Simulation summary

| formula | space group | system | expt. | method | remark | result |
|---|---|---|---|---|---|---|
| Mg2LaAg | F-43m | - | - | SevenNet-l3i5 (machine-learned potential) | without LO-TO splitting | highest optical phonon frequency at Γ 201 cm^-1 |
| AlN | - | - | volume = 10.43 Å³/atom (diffraction) | r²SCAN | - | average volume per atom 10.4 Å3/atom |
| W₂NbS₄Te₂ | Cm, #8 | pressurized to 4.5 GPa | - | r2SCAN+D3(BJ) | - | lattice parameter along the a axis 15.53 Å; lattice constant b 3.311 Å; lattice parameter c 7.176 Å; mass density 8.098 g/cm³; ⟨dNN⟩ 2.467 Å; smallest first-neighbour distance of tellurium 2.678 Å |
| Os | P63/mmc | - | - | WC | doubtful | density of states within about 0.4 eV of the Fermi energy 0.578 states/eV per atom |
| Nb₂TiHfSe₈ | C2/m, #12 | - | - | optB88-vdW | - | formation energy per atom -1.06 eV atom⁻¹ |
| stannite ZnCu₂GeS₄ | I4̄2m, #121 | -0.5% equibiaxial strain in (001) | - | HSE | - | ε⊥ (normal to the (001) plane) 0.589 % |
| Tl2Ga2Se3Te | R3m | +2.4% biaxial strain in the (0001) plane, other dimensions held | - | r2SCAN+D3(BJ)-ATM | - | strain energy per atom 8.917 meV per atom; mean in-plane normal stress in the tension-positive convention 1.919 GPa |
| PtS₂Cl₆ | P1̄, #2 | pressurized to 6 GPa | - | optB88-vdW | - | theoretical electronic band gap 1.63 eV |
| chalcopyrite MgSiN₂ | - | +4.5% [110] uniaxial strain | - | PET-OMat-S (machine-learned potential) | - | strain energy per atom 12.60 meV per atom; uniaxial normal stress (compression negative) 8.048 GPa |
| Cd2Sn2As2PSb | C2 | - | - | TASK | - | directional harmonic mean hole mass ⟨1/mh*⟩⁻¹ 0.085 m_e |
| Ca₄LiB₃N₆ | Im3̄m, #229 | - | - | HSE | - | theoretical electronic band gap 3.34 eV |
| AlGaN₂ | R3̄m, #166 | pressurized to 8 GPa | Al0.5Ga0.5N (alloy, P63mc): electron mobility = 74 cm²/(V s) (film, 4.4e+18 carriers per cm³, n-type, Si-In co-doped), electron mobility = 33.6 cm²/(V s) (film, doped, 1.4e+18 carriers per cm³, 295 K, Hall mobility, van der Pauw Hall effect); Al0.5Ga0.5N (alloy, wurtzite, P63mc): hole mobility = 2.7 cm²/(V s) (film, 2.2e+17 carriers per cm³, p-type, Mg-doped, on AlN/sapphire template) | PBEsol on HSE06 bands + spin-orbit coupling | - | μn (directional avg., T = 300 K) 603.2 cm²/(V s); basal-plane electron mobility at room temperature 575.1 cm²/(V s); electron mobility (∥ c, 300 K) 659.2 cm²/(V s); μh (300 K, directional average) 46.56 cm²/(V s); in-plane (ab) hole mobility at room temperature 46.38 cm²/(V s); hole mobility parallel to c at room temperature 46.91 cm²/(V s) |